First-principles data

HISS predicts that tetragonal ScPd7As2(100) (I4/mmm) (d_slab = 8.0 Å) has a density of states within about 0.2 eV of the Fermi level of 0.318 states/eV per atom.

DFT-LDA predicts that orthorhombic KRbTiBrCl5 (Imm2) (remark: doubtful: it includes the strain energy of another functional's geometry) has an energy of formation of -1.95 eV per atom.

hybrid DFT (HSE06) predicts that orthorhombic Si2CN4 (Aea2) has a lattice constant a of 5.481 Å, a lattice constant b of 13.90 Å and a lattice constant c of 4.854 Å. In experiments on it, a = 5.44, b = 13.58, c = 4.81 Å (powder, diffraction, on the paper's own axes).

DFT (r2SCAN) predicts that the (001) surface of Ru2Si (C2/m) (21.7 Å film) has a surface energy of 2.57 J/m².

vdW-DF-cx+SOC gives tetragonal CsCo2S2(100) (I4/mmm) (d_slab = 3.7 Å) a work function of 4.21 eV.

DFT (r2SCAN) gives orthorhombic Ga3AlN4 (Fmm2) a lattice constant a of 6.317 Å, a lattice constant b of 12.63 Å and a lattice constant c of 8.926 Å.

DFT-LDA predicts that a Bi atom occupying a Cu lattice site in orthorhombic Ca2CuO3 (dicalcium cuprate) (Immm) (11.1% Bi doping) has a density of states within about 0.4 eV of the Fermi level of 0.155 states/eV per atom.

HSE06+D3(BJ) gives a sheet of HfVSe4 (P21/m) (1 layer) (remark: doubtful: the cells may be in different spin or electronic states, so their differences needn't come from the stated change) a density of states within about 0.2 eV of the Fermi level of 0.114 states/eV per atom, a spin polarisation near the Fermi level of 24.31 % and a largest spin moment on one atom of 1.403 μB.

DFT (r2SCAN) predicts that neutral antisite Mo on the vanadium sublattice (site 1 of 2) in orthorhombic V2ReMoS8 (Pmm2) (24 atoms per supercell, pure elements as reference) (remark: doubtful: it includes the strain energy of another functional's geometry) has a defect formation energy of 0.01 eV.

hybrid DFT (HSE06) gives trigonal Ti10Ga6N (P-31m) a density of states within about 0.4 eV of the Fermi level of 0.619 states/eV per atom.

SOGGA gives hexagonal Ba6Zn6Ge3Sn2Si (P-62m) (remark: doubtful: it includes the strain energy of another functional's geometry) an energy of mixing from Ba2Zn2GeSn and Ba2Zn2GeSi in the P-6m2 structure of -3.348 meV/atom.

DFT (PBEsol) predicts that monoclinic CdHgZn3S5 (Pm) has a volume of 21.5 Å³ per atom.

vdW-DF gives orthorhombic PdNi3B2 (Fmm2) a density of states within about 0.2 eV of the Fermi level of 0.580 states/eV per atom.

DFT (r2SCAN) gives trigonal RbKAg2Te2 (P-3m1) a mean electron mass of 0.11 electron masses.

HSE06+BSE gives a 2D sheet of hexagonal PtS2 (platinum disulphide) (P63mc) (2 monolayers) a binding energy of the lowest direct exciton of 0.377 eV and an energy of the lowest bright exciton of 1.884 eV.

r²SCAN+rVV10 gives an Ir atom occupying a Co lattice site in monoclinic CoCl3 (cobaltic chloride) (C2/m) (on 1 of 8 sublattice sites) a substitution energy of 0.75 eV.

DFT (r2SCAN) predicts that monoclinic BiSbGe2O7 (C2) has a volume of 14.2 Å³ per atom.

PBEsol+DMFT predicts that a Cd atom occupying a Mo lattice site in D019 MoCo3 (P63/mmc) (on 1 of 6 sublattice sites) has a largest lasting moment of a d shell in the paramagnet of 0.407 μB and a largest instantaneous moment of a d shell of 1.781 μB.

r²SCAN-L gives orthorhombic Ag5AuGe2 (Amm2) (remark: doubtful: it includes the strain energy of another functional's geometry) an energy of mixing from Ag3Ge and Au3Ge in the P63/mmc structure of -14.07 meV/atom.

DFT-LDA gives tetragonal Rb3O4F(100) (I4/mmm) (d_slab = 10.1 Å) a surface energy of 0.42 J/m².

r²SCAN+SOC gives neutral antisite Mo on the W sublattice (site 3 of 3) in tetragonal TaW5Mo4 (P4/mmm) (40-site supercell) a density of states within about 0.4 eV of the Fermi level of 0.465 states/eV per atom.

PET-OMat-S (machine-learned potential) gives cubic MnRhTe (F-43m) a volume of 19.6 Å³ per atom.

DFT (PBEsol) gives tetragonal LaY3AgAu (I4/mmm) a density of states within about 0.4 eV of the Fermi level of 1.060 states/eV per atom, a shear modulus (Hill average) of 27.29 GPa, a Young's modulus (Hill average) of 69.82 GPa, an energy of mixing from LaY3Ag2 and LaY3Au2 in the P4/mmm structure of -2.465 meV/atom, a Poisson's ratio (Hill average) of 0.279 and a longitudinal speed of sound in a polycrystal of 3.434 km/s.

DFT (PBEsol) predicts that Bi substituting for Hf in ScHf2N3 (P-3m1) (1 in 8) has a density of states within about 0.4 eV of the Fermi level of 0.250 states/eV per atom.

DFT-LDA predicts that CrPO5 (P4/n) (remark: doubtful) has a mean electron mass of 2.16 electron masses.

DFT (r2SCAN) predicts that a Hf atom occupying a Ti lattice site (site 6 of 6) in trigonal Ti2CN (P3m1) (on 1 of 24 sublattice sites) has a lattice constant a of 3.037 Å, a lattice constant c of 14.88 Å, a mean distance from the doped site to its 6 nearest neighbours of 2.168 Å and a change in volume per atom of 1.095 %.

hybrid DFT (HSE06) gives hexagonal ZrAuGa(11-20) (P-6m2) (d_slab = 6.5 Å) a density of states within about 0.2 eV of the Fermi level of 0.525 states/eV per atom.

DFT (PBEsol) predicts that a neutral Ge vacancy (site 5 of 12) in SnGe6Si (Cm) (32-atom cell) has a density of states within about 0.4 eV of the Fermi level of 0.181 states/eV per atom.

DFT (r2SCAN) predicts that orthorhombic InAlN2(100) (Pna21) (d_slab = 8.6 Å) has an electron affinity of 4.08 eV.

PET-OMat-S (machine-learned potential) predicts that a Ni atom occupying a Zn lattice site (14-fold site) in tetragonal Pd4Zn2GaSn (P4/mmm) (on 1 of 8 sublattice sites) has a substitution energy of 0.48 eV.

DFT (r2SCAN) predicts that cubic KTlLiRhF6 (F-43m) has a volume of 13.4 Å³ per atom.

MS-PBEl gives monoclinic InSn3Bi(010) (P21/m) (d_slab = 6.0 Å) a work function of 3.82 eV.